DFT results

With GGA-PBEsol, we obtain for the point defect Ge_Sn in Sn₂Zr₃Se₈ in C2/m (1 in 4) an a-axis lattice constant of 14.38 angstrom, a length of lattice vector b of 7.607 angstrom, a lattice constant c of 6.651 angstrom, an average nearest-neighbor distance at the 6-coordinate dopant site of 2.899 angstrom and a change in average atomic volume of -0.674 %.
Calculations on the point defect Pd_Al in YAlO₃ in Pnma (25% Pd) with HSE yield an a-axis lattice constant of 5.513 angstrom, a length of lattice vector b of 7.385 angstrom, a lattice constant c of 5.225 angstrom, an average nearest-neighbor distance at the 6-coordinate dopant site of 2.067 angstrom and a change in average atomic volume of 4.958 %.
Calculations on Ge2AlTaO6 in R3 with r²SCAN+rVV10 yield an a-axis lattice constant of 4.955 angstrom, a lattice constant c of 19.40 angstrom, a density ρ of 5.424 g/cm3, a mean NN distance of 1.925 angstrom and an average spacing between adjacent layers of 6.467 angstrom.
With r²SCAN, we obtain for Ca₂Pt₃PdGe₄ in P-4m2 an a-axis lattice constant of 4.349 angstrom and a lattice constant c of 9.946 angstrom.
In the lab, La3CoGaS7 (P63) shows a = 10.138 Å (powder XRD). Calculations on La3CoGaS7 in P63 with HSE yield an a-axis lattice constant of 10.13 angstrom and a lattice constant c of 6.162 angstrom.
With r²SCAN, we obtain for the point defect As_Cu in rhombohedral LaCuO₃ (1 in 8) an a-axis lattice constant of 5.517 angstrom, a lattice constant c of 13.21 angstrom, an average nearest-neighbor distance at the 6-coordinate dopant site of 1.829 angstrom and a change in average atomic volume of 1.323 %.
Calculations on the point defect Nb_Ba (site 1 of 3) in hexagonal perovskite Ba₅Ta₄O₁₅ (1 in 5) with GGA-PBEsol yield an a-axis lattice constant of 5.705 angstrom, a lattice constant c of 11.94 angstrom, an average nearest-neighbor distance at the 12-coordinate dopant site of 2.725 angstrom and a change in average atomic volume of -0.995 %.
Calculations on ordered ZrSe₀.₅Te₁.₅ in Pm with r²SCAN+D3(BJ) yield an a-axis lattice constant of 6.657 angstrom, a length of lattice vector b of 3.930 angstrom, a lattice constant c of 6.814 angstrom, a density ρ of 6.000 g/cm3, a mean NN distance of 2.793 angstrom and a Te–neighbour distance averaged over the 3 closest atoms of 2.903 angstrom.
Calculations on the point defect Pd_Hf in rock-salt HfC in Fm-3m (12.5% Pd) with r²SCAN yield an a-axis lattice constant of 4.618 angstrom, an average nearest-neighbor distance at the 6-coordinate dopant site of 2.329 angstrom and a change in average atomic volume of -1.479 %.
Calculations on Ni substituting for Sn in Cu2ZnSnS4 in I-4 (1 in 5) with r²SCAN yield an a-axis lattice constant of 5.377 angstrom, a lattice constant c of 10.74 angstrom, an average nearest-neighbor distance at the 4-coordinate dopant site of 2.233 angstrom and a change in average atomic volume of -2.114 %.
Calculations on YPt2Pd in P4/mmm with r²SCAN yield an a-axis lattice constant of 4.064 angstrom and a lattice constant c of 4.161 angstrom.
Calculations on Hf2Zr2N3 in P-1 with r²SCAN yield an a-axis lattice constant of 3.247 angstrom, a length of lattice vector b of 5.536 angstrom and a lattice constant c of 5.632 angstrom.